r²SCAN+U gives K2NiF5 (P2_12_12_1) a volume of 14.2 A^3/atom.

DFT-r2SCAN predicts that La2CBr (P-3m1) has a volume of 25.0 A^3/atom.

DFT-r2SCAN gives YRu2 (Fd-3m) a volume of 17.7 A^3/atom.

r²SCAN+rVV10 predicts that Mg3ONBr (R3m) has a volume of 14.0 A^3/atom.

r²SCAN+rVV10 predicts that Cs3LiAg2Te3 (Cmcm) has a volume of 36.7 A^3/atom.

Experimentally, Ba2YBiO6 (Fm-3m) has a volume of 15.73 Å³/atom (diffraction). DFT-PBEsol predicts that Ba2YBiO6 (R-3) has a volume of 15.6 A^3/atom.

DFT-r2SCAN gives NaLuTi2O6 (Pmn21) a volume of 10.8 A^3/atom.

DFT-r2SCAN gives Lu2IrPd (Fm-3m) a volume of 19.2 A^3/atom.

DFT-r2SCAN predicts that Y2Zn3Si (P3m1) has a volume of 19.6 A^3/atom.

When Nb3Sn (Pm-3n) is measured, the volume is 18.64 Å³/atom (diffraction). DFT-r2SCAN gives A15 triniobium tin a volume of 18.6 A^3/atom.

DFT-r2SCAN gives AcPO4 (Cmcm) a volume of 15.2 A^3/atom.

DFT-r2SCAN predicts that Cs2AgScF6 (Fm-3m) has a volume of 18.1 A^3/atom.

r²SCAN+rVV10 predicts that Li3CuS2 (Ibam) has a volume of 15.8 A^3/atom.

DFT-r2SCAN gives NaBaCu2Sb2 (P-3m1) a volume of 26.4 A^3/atom.

DFT-r2SCAN predicts that Li3Pd2ZnGe2 (P-4m2) has a volume of 13.9 A^3/atom.

DFT-r2SCAN gives Sr2In (P6_3/mmc) a volume of 38.2 A^3/atom.